A freestanding sheet of MoTa3Se5S3 was studied in r²SCAN, where its vacuum work function equals 5.7 eV. In the lab, WSi2 (I4/mmm) shows a work function of 4.7 eV (approximate mid-value of reported values). Within PBE, the (101) surface of C11b tungsten disilicide (t_film = 12.0 Å) is found to have a vacuum work function of 5.0 eV. The (010) surface of WGeSi in #65 (t_film = 12.1 Å) was studied in PBE, where its vacuum work function equals 4.3 eV. Within PBE, the (11-20) surface of HfTaC2 in R-3m (9.7 Å film) is found to have a vacuum work function of 3.7 eV. The (100) surface of Cu2GeTe3 in Imm2 (8.5 Å film) was studied in PBEsol, where its vacuum work function equals 4.9 eV. Within PBEsol, the (001) surface of Ca2CuO3 in Immm (18.1 Å film) is found to have a vacuum work function of 2.7 eV. Within PBE, the (11-20) surface of VMoN2 in P63/mmc (6.9 Å film) is found to have a vacuum work function of 3.9 eV. Within r2SCAN+SOC, the (11-20) surface of Pb2CGe in #160 (t_film = 6.1 Å) is found to have a vacuum work function of 3.4 eV. Within PBE, the (100) surface of Zn3Ge in #139 (t_film = 8.1 Å) is found to have a vacuum work function of 4.2 eV. The (100) surface of TiIrO4 in Cmmm (9.6 Å film) was studied in RPBE, where its vacuum work function equals 5.7 eV. Within PBEsol, a freestanding sheet of tantalum diselenide is found to have a vacuum work function of 5.5 eV. A film with its surfaces parallel to the (0001) planes of SnCu3 (~9 Å thick, outermost Sn replaced by Au) was studied in PBE, where its vacuum work function equals 4.8 eV. The (11-20) surface of VTl2CS in #187 (t_film = 6.9 Å) was studied in r²SCAN, where its vacuum work function equals 3.4 eV. The (010) surface of marcasite-type chromium diantimonide (t_film = 16.9 Å) was studied in LDA, where its vacuum work function equals 4.7 eV. The (110) surface of Ag2Cu2Al in I4mm (6.3 Å film) was studied in PBE+D4, where its vacuum work function equals 4.6 eV. The (11-20) surface of NbTiC2 in #166 (t_film = 7.7 Å) was studied in PBEsol, where its vacuum work function equals 3.9 eV. Experiment gives the (001) surface of TiC (Fm-3m) a work function of 3.8 eV ((001) face, experiment quoted from Oshima et al.). The (001) surface of rock-salt TiC in Fm-3m (13.0 Å film) was studied in LDA, where its vacuum work function equals 4.9 eV. In experiments on NbN (phase not stated), the work function is 3.92 eV. The (11-20) surface of WC-type niobium nitride (t_film = 5.9 Å) was studied in PBE, where its vacuum work function equals 4.0 eV. The (110) surface of CoPtGeSi in #99 (t_film = 7.0 Å) was studied in LDA, where its vacuum work function equals 5.2 eV. Within PBE, the (001) surface of tin carbide in #225 (t_film = 11.9 Å) is found to have a vacuum work function of 4.1 eV. A freestanding sheet of GeIn2Te4 was studied in PBEsol, where its vacuum work function equals 5.2 eV. Within r²SCAN, Ta substituting for Hf in a sheet of WHfSTe3 (25% Ta) (remark: doubtful) is found to have a vacuum work function of 5.0 eV. The (11-20) surface of WSiC2 in #156 (t_film = 4.6 Å) was studied in PBE, where its vacuum work function equals 4.5 eV. A film with its surfaces parallel to the (11-20) planes of NbTaC (thickness t ≈ 9 Å) was studied in PBEsol, where its vacuum work function equals 3.6 eV. The (100) surface of CoAgCaAs2 in #119 (t_film = 6.2 Å) was studied in PW91, where its vacuum work function equals 4.1 eV. Within PBEsol, the (11-20) surface of IrRu in #187 (t_film = 5.4 Å) is found to have a vacuum work function of 4.8 eV. The (010) surface of Ti6C5N in #12 (t_film = 4.5 Å) was studied in LDA, where its vacuum work function equals 4.3 eV. The (10-10) surface of Sn2AuPd2Ag in #164 (t_film = 4.0 Å) was studied in r²SCAN, where its vacuum work function equals 4.5 eV. Within r²SCAN, the (100) surface of Ru2ThGe2 in #139 (t_film = 4.2 Å) is found to have a vacuum work function of 4.4 eV. Within PBEsol, the (100) surface of TaHf2C3 in #12 (t_film = 20.4 Å) is found to have a vacuum work function of 3.8 eV. Within PBE, a film with its surfaces parallel to the (0001) planes of cobalt (~8 Å thick, outermost Co replaced by Cu) is found to have a vacuum work function of 4.9 eV. The (0001) surface of D019 yttrium trialuminide in #194 (t_film = 4.6 Å) was studied in r²SCAN, where its vacuum work function equals 3.7 eV.